DFT results

* hexagonal Hf2CN in P-6m2, #187: r2SCAN meta-GGA V/N 12.1 Å³/atom
* tetragonal SnZrSe4 in I-4, #82: HSE06 hybrid DFT calculated minimum direct band gap 1.804 eV
* rock-salt CsF in Fm-3m, #225: DFT (PBEsol) (remark: without LO-TO splitting) top zone-centre optical mode 119 1/cm [measured: CsF (Fm-3m): highest zone-centre phonon 127 cm⁻¹ (film, far-infrared transmission)]
* Heusler TiRu2Al in Fm-3m, #225: DFT (PBE) heat of formation -0.77 eV per atom
* Cd2STe in P-4m2, +0.75% biaxial strain in the (001) plane: PBEsol on HSE06 bands + spin-orbit coupling isotropically averaged electron mobility μ_e at room temperature 662.8 cm²/Vs, average electron mobility μ_e parallel to the strain plane at room temperature 660.7 cm²/Vs, mobility of electrons along the normal to the strained plane at room temperature 666.8 cm²/Vs, μ_p at room temperature (isotropic average) 101.7 cm²/Vs, μ_h (strain-plane average, 300 K) 125.6 cm²/Vs, hole mobility μ_h normal to the plane of strain at room temperature 53.75 cm²/Vs
* hexagonal Ta2VN3 in P-62m, #189: DFT (PBE) average DOS within approximately ±0.2 eV of the Fermi level 0.209 states/eV per atom
* 2H-AlP: DFT (PBEsol) (remark: without LO-TO splitting) top zone-centre optical mode 435 1/cm
* trigonal BaMg2Sb2 in P-3m1, #164: GW (G0W0@PBE) calculated minimum direct band gap 2.205 eV
* rhombohedral InGaN2 in R-3m, #166: DFT-LDA calculated minimum direct band gap 0.619 eV [measured: In0.5Ga0.5N (alloy, wurtzite, P63mc): band gap 1.75 eV (film, 295 K, optical absorption)]
* Mg2Ni3B in R-3m, on the lattice of Mg2Ni3P: DFT (PBE) average DOS within approximately ±0.2 eV of the Fermi level 0.553 states/eV per atom
* Cs3NaF4 in Pm-3m: DFT (PBEsol) heat of formation -2.56 eV per atom
* hexagonal LaCuSi in P63/mmc, #194: PET-MAD-S 1.6 (machine-learned potential) V/N 21.5 Å³/atom [measured: volume 21.41 Å³/atom (diffraction)]
* rock-salt YSe: PET-OMat-S (machine-learned potential) V/N 24.0 Å³/atom [measured: volume 23.76 Å³/atom (diffraction)]
* C15 HfMo2: TPSS average DOS within approximately ±0.2 eV of the Fermi level 0.519 states/eV per atom
* rhombohedral VNbCS in R3m, #160: MACE-MPA-0 (machine-learned potential) G_VRH 66.73 GPa, Young's modulus E in the Hill approximation 171.8 GPa, elastic modulus C11 237.2 GPa, elastic modulus C12 61.15 GPa, elastic modulus C13 95.70 GPa, elastic modulus C33 233.9 GPa
* rock-salt SrS in Fm-3m, #225, (001) plane strained biaxially by +2.4%: GW (G0W0@LDA) calculated minimum direct band gap 4.619 eV [measured: unstrained SrS (NaCl type, Fm-3m): smallest direct gap 4.83 eV (single crystal, 2 K, direct gap at X point)]